r²SCAN predicts that C6Te2F12 (P21/c) has a net magnetization of 0.00 μ_B/atom.

r2SCAN+U predicts that Mn$_4$Ta$_2$O$_9$ (P-3c1) has a calculated band gap of 3.14 eV. When Mn4Ta2O9 (P-3c1) is measured, the band gap is 3.5 eV (powder, UV-vis diffuse reflectance).

HSE06 gives Ca2RuO4 (Pbca) a calculated E$_g$^dir of 2.08 eV, a D$_{calc}$ of 4.58 g/cm³ and an energy relative to competing phases of -4 meV per atom.

r2SCAN+rVV10 gives the (010) surface plane of Hg$_2$ZnTe$_3$ (Cc) an electron affinity at the semilocal level of 4.93 eV and an ionization potential (semilocal DFT) of 5.14 eV.